Computed values

Calculations on the point defect N(O) (6-fold site) in Sr₂ZrTiO₆ (I4/m, No. 87) (1-in-18 replacement) with vdW-DF-C09 yield a calculated largest spacing between adjacent energy levels near the Fermi level of 1.835 eV and a calculated highest occupied to lowest unoccupied eigenvalue gap of 0.000 eV.
With DFT (PBEsol), we obtain for ordered Ta₀.₅Nb₀.₅C (P-6m2, No. 187) an average volume per atom of 13 Å³/atom.
Calculations on rock-salt NbC (Fm-3m) with r2SCAN meta-GGA yield an average DOS within approximately ±0.2 eV of the Fermi level of 0.352 states/eV per atom and an average Fermi velocity of 8.441 10⁵ m/s.
Calculations on the β-manganese monoboride (001) surface (6.1 Å slab) with rev-vdW-DF2 (remark: doubtful: it includes the strain energy of another functional's geometry) yield a surface energy σ of 3.6 J/m2.
Calculations on a neutral Si vacancy in stishovite (SiO2) (P42/mnm) (24-atom cell) with WC (remark: doubtful: the moment doesn't fit the electron count, so bands are partly filled on this k-mesh) yield a cell spin magnetic moment of 3.219 μ_B and a maximum spin magnetic moment on a single atom of 0.451 μ_B.
With r2SCAN meta-GGA, we obtain for Ga₅AlAs₆ (C222, No. 21) an average volume per atom of 23 Å³/atom.
With PET-OMat-S (machine-learned potential), we obtain for InAlS₃ (R3c, No. 161) a second-order elastic constant C44 of 29.01 GPa, a VRH Poisson's ratio of 0.310, a longitudinal sound velocity vl (polycrystalline) of 5.629 km/s, a polycrystalline shear wave velocity of 2.954 km/s and a Debye temperature derived from elastic moduli of 362.7 K.
Calculations on LaAlTe3 (I-4m2) with PET-MAD-S 1.6 (machine-learned potential) yield a formation energy of -1.1 eV/atom.
Calculations on MgCd2Te2S (Imm2) with PBE+D3(BJ) (remark: doubtful: it includes the strain energy of another functional's geometry) yield a formation energy referenced to the Imm2 phases of MgCd₂S₃ and MgCd₂Te₃ of -0.531 meV/atom.
With DFT (PBEsol), we obtain for Cd₂Zn₂Se₃Te (Cm, No. 8) (remark: doubtful: the gap is so narrow that the bands may be inverted) an effective mass of electrons of 0.06 m_0.
With PBE+D4, we obtain for the (11-20) surface of wurtzite InN (P63mc) (3.5 Å film) an E_vac − E_VBM of 5.4 eV.
With DFT-LDA, we obtain for ordered GaTe₀.₅Se₀.₅ (Cm, No. 8) a calculated smallest direct gap of 0.973 eV. Measurements on GaTe0.5Se0.5 (alloy, monoclinic, C2/m) find a band gap of 1.8 eV (nanostructure, photoluminescence).
Calculations on the point defect V(Cl)⁰ in rock-salt silver(I) chloride (Fm-3m, No. 225) (32-atom supercell, Ag-rich conditions) with DFT-LDA yield a formation energy of 0.5 eV.
Calculations on Ta₃WMo₂ (Amm2, No. 38) with PET-OMAD-S (machine-learned potential) yield an average volume per atom of 16 Å³/atom.
Calculations on zinc-blende Si₀.₅Ge₀.₅ (F-43m, No. 216) with optB86b-vdW yield a shear modulus (VRH average) of 53.73 GPa, an E_VRH of 130.4 GPa, an enthalpy of mixing ΔH_mix with respect to pure Fd-3m germanium and Fd-3m silicon of 37.37 meV/atom, a VRH Poisson's ratio of 0.214, a longitudinal sound velocity vl (polycrystalline) of 6.226 km/s and a polycrystalline shear wave velocity of 3.756 km/s.
Calculations on the point defect Sn(Te)⁰ (site 1 of 2) in Pb₄SnS₂Te₃ (C2/m, No. 12) (30-atom cell, μi = μi(pure element)) with SCAN (remark: doubtful: it includes the strain energy of another functional's geometry) yield a formation energy of 1.9 eV.